Simulation summary

1. orthorhombic Ca3GeO [Imma], +2.25% [010] uniaxial strain: HSE06 volume 21.3 Å³/atom [experimental value: unstrained Ca3GeO (Pm-3m): volume 21.14 Å³/atom (diffraction)]
2. tetragonal CdMg3S4 [I-42m]: r2SCAN volume 23.2 Å³/atom
3. RbY2TlSe4 [P-6m2], +2% biaxial strain in the (11-20) plane: MACE-MPA-0 (machine-learned potential) volume 31.7 Å³/atom
4. monoclinic C2As2F12N2Te4 [P21/c], pressurized to 8 GPa: r²SCAN+D3(BJ) volume 14.5 Å³/atom
5. monoclinic TiNiCu2 [P21/m]: PET-OMAD-S (machine-learned potential) volume 12.2 Å³/atom
6. orthorhombic Mg3Zn2S2Te3 [Imm2]: PBEsol volume 26.8 Å³/atom
7. trigonal Li2Ta2SeTe3 [P3m1]: r2SCAN volume 21.6 Å³/atom
8. monoclinic Hf2S3 [C2/m]: optPBE-vdW volume 20.0 Å³/atom
9. monoclinic C6H6F8O6 [C2/c]: LDA volume 9.5 Å³/atom [experimental value: volume 11.06 Å³/atom (293 K, diffraction)]
10. triclinic Fe4Sb5O13 [P-1]: HISS (remark: not the ground state) volume 14.7 Å³/atom
11. Hf3Mo2C2N3 [R3m], at 5 GPa: CHGNet 0.3.0 (machine-learned potential) volume 11.2 Å³/atom
12. monoclinic In4AlAs5 [Cm], biaxial ε∥ = -0.75%, (100) plane: r2SCAN volume 27.0 Å³/atom
13. trigonal Ga6NP5 [P3m1], biaxial ε∥ = -1%, (0001) plane: GFN1-xTB (tight binding) volume 20.7 Å³/atom
14. trigonal BaSrO2 [P-3m1]: r2SCAN volume 18.7 Å³/atom
15. orthorhombic SO3 [Ama2]: HSE06+D3 volume 13.3 Å³/atom [experimental value: SO3 (Pna21): volume 14.34 Å³/atom (diffraction)]
16. B2 NiTi, pressurized to 16 GPa: PET-MAD-S 1.6 (machine-learned potential) volume 12.2 Å³/atom [experimental value: NiTi (P21/m) at ambient pressure: volume 13.69 Å³/atom (diffraction)]